* trigonal HfCu2P2 (P-3m1): DFT (PBEsol) cell length a 3.770 Å, lattice constant c 6.084 Å, mass density 8.151 g cm⁻³, average nearest-neighbor distance 2.357 Å, shortest interatomic distance d_min 2.284 Å [experiment: a = 3.799, c = 6.16 Å (powder)]
* monoclinic Zr8SiCN6 (C2/m): PET-MAD-S 1.6 (machine-learned potential) bulk modulus K 202 GPa
* tetragonal Mn2CaGe2(100) slab (I4/mmm), 7.9 Å film: DFT-LDA DOS within ~0.2 eV of EF 0.685 states/eV per atom, spin polarization near the Fermi level -22.72 %, largest atomic spin magnetic moment 3.302 Bohr magnetons
* alpha-SnO (P4/nmm), sheet, 3 layers: DFT-LDA CBM depth below vacuum 4.04 eV [experiment: SnO (P4/nmm): electron affinity = 3.8 eV (printed film about 4 nm thick, UPS)]
* spinel Ga2MgO4 (Fd-3m): mBJ calculated bandgap energy 5.20 eV
* orthorhombic WTaN2(100) slab (Imm2), 7.3 Å film: r2SCAN meta-GGA DOS within ~0.2 eV of EF 0.395 states/eV per atom
* CrBr2Cl, sheet: PBE+rVV10L+U ionization energy 6.90 eV
* monoclinic NbGa2SbO8 (Cm), Si_{Ga} center (site 2 of 2), 1 in 8: r2SCAN meta-GGA substitution energy E_sub -0.55 eV